Calculated properties

## MnPdF4 (#65), AFM, alternating (001) planes
DFT-PBEsol results
volume: 13.1 Å^3/atom

## SiSn (#51), -1% strain applied along the [010] axis
MACE-MPA-0 (machine-learned potential) results
volume: 27.2 Å^3/atom

## GdCo3B2 (#191), -3% strain applied along the [0001] axis
SevenNet-l3i5 (machine-learned potential) results
volume: 11.0 Å^3/atom
experiment: unstrained GdCo3B2 (P6/mmm): volume = 11.15 Å³/atom (diffraction)

## Ag2MnSnS4 (#121), +2% equibiaxial strain in (001)
DFT-PBEsol results
volume: 22.8 Å^3/atom

## SrRuO3 (#62), +1.2% equibiaxial strain in (100)
DFT-PBEsol results
volume: 12.0 Å^3/atom
experiment: unstrained SrRuO3 (Pnma): volume = 12.08 Å³/atom (diffraction)

## Al4SbPAs2 (#6), -3% equibiaxial strain in (001)
DFT-PBE results
volume: 23.3 Å^3/atom

## Li2MnCoP2 (#115)
AM05 results
volume: 13.0 Å^3/atom

## BeSO4 (#82), under 8 GPa
DFT-PBE results
volume: 10.2 Å^3/atom
experiment: BeSO4 (I-4) at ambient pressure: volume = 11.59 Å³/atom (diffraction)

## Si7Ge3Sn4 (#160), +3% equibiaxial strain in (10-10)
DFT-PBEsol results
volume: 25.2 Å^3/atom

## Bi2Te3 (#166), -0.75% equibiaxial strain in (0001)
PET-OMAD-S+D3(BJ) (machine-learned potential) results
volume: 31.4 Å^3/atom
experiment: unstrained Bi2Te3 (R-3m): volume = 33.87 Å³/atom (diffraction)

## GaAlSb2 (#156)
PET-OMat-S (machine-learned potential) results
volume: 30.1 Å^3/atom

## InAlPSb (Pmm2), +0.75% uniaxial strain along [100]
DFT-PBEsol results
volume: 27.1 Å^3/atom

## CrMoN2 (P3m1), P3m1 order with 19% unlike pairs
DFT-PBE results
volume: 9.1 Å^3/atom

## Tl3NbSe4 (#217)
RPBE results
volume: 35.4 Å^3/atom

## CuZr (#8), +3% equibiaxial strain in (010)
PET-OMAD-S (machine-learned potential) results
volume: 17.3 Å^3/atom

## LaBi2FeO6 (#146), under 15 GPa
DFT-PBEsol results
volume: 12.9 Å^3/atom